First-principles data

Bi₃S₃SbTe₃ in Cm, iodine on the sulfur site (next to 3 Bi), 1 of 9 replaced; LDA; ΔE_sub -0.04 eV
CN(010) in Pnnm, 15.8 Å slab; TASK (remark: doubtful); E_vac − E_F 3.92 eV
FeNi₈Pt₂, (100)-oriented film, approximately 12 Å thick, indexed in the unit cell of the ordered structure; HSE (remark: doubtful); E_vac − E_F 4.47 eV
Sr4GeS5 in I4, neutral Ge vacancy, 40-atom cell; HSE; calculated largest energy gap near the Fermi level 1.718 eV; calculated ε(lowest unoccupied) − ε(highest occupied) 1.718 eV
Rb2PdF2Cl2 in Pmm2, neutral Cl vacancy, 28-atom cell, from the pure elements; GGA-PBEsol; formation enthalpy 2.55 eV
Fe8Sn in I4/mmm; GGA-PBEsol; net magnetization 0.49 μB/atom
Ga₄NP₃ in R3m, selenium on the phosphorus site (site 2 of 3), 1 of 12 replaced; GGA-PBEsol; ΔE_sub 0.02 eV
Co₂Li₉MgO₃ in P3̄m1; PET-OMat-S (machine-learned potential); bulk modulus B 45 GPa
AuTe₄Y₅(001) in I4/m, 12.1 Å slab; GGA-PBEsol; surface energy γ 0.58 J m⁻²
InTiF5 in Imm2; HSE; calculated min. direct gap 2.973 eV; hole effective mass (harmonic mean over directions) 0.910 m_e
Cd₅STe₄(100) in I4̄m2, 9.0 Å slab; r2SCAN+SOC (remark: doubtful: it includes the strain energy of another functional's geometry); surface energy γ 0.27 J m⁻²
AlIn₂ in Fddd, neutral interstitial aluminum, 36-atom host supercell, In-rich regime; LDA (remark: doubtful: it includes the strain energy of another functional's geometry); formation enthalpy -0.22 eV
Al₂GaN₃ in P31m, carbon on the nitrogen site (next to 2 Al and 2 Ga), 1 of 18 replaced; r²SCAN; calculated largest energy gap near the Fermi level 2.730 eV; calculated ε(lowest unoccupied) − ε(highest occupied) 0.408 eV [experimental value: Al2GaN3 (alloy, P63mc): band gap = 4.87 eV (film, optical transmittance and reflectance)]
Cu₃NiPt₂ in C2/m, iron on the platinum site, 1 of 12 replaced; GGA-PBEsol; max. atomic spin moment m_s 2.903 Bohr magnetons
Sn4BiTe5 in I4/m, I substituting for Te (next to 1 Bi and 5 Sn), 1 in 15; HSE12s; density of electronic states g(E) within roughly 0.4 eV on either side of the Fermi level 0.398 states/eV per atom
EuGePt(001) in P2₁3, 9.7 Å slab; HSE; calculated energy gap 0.00 eV [experimental value: bulk EuGePt (P213): band gap = 0 eV (metallic, no gap)]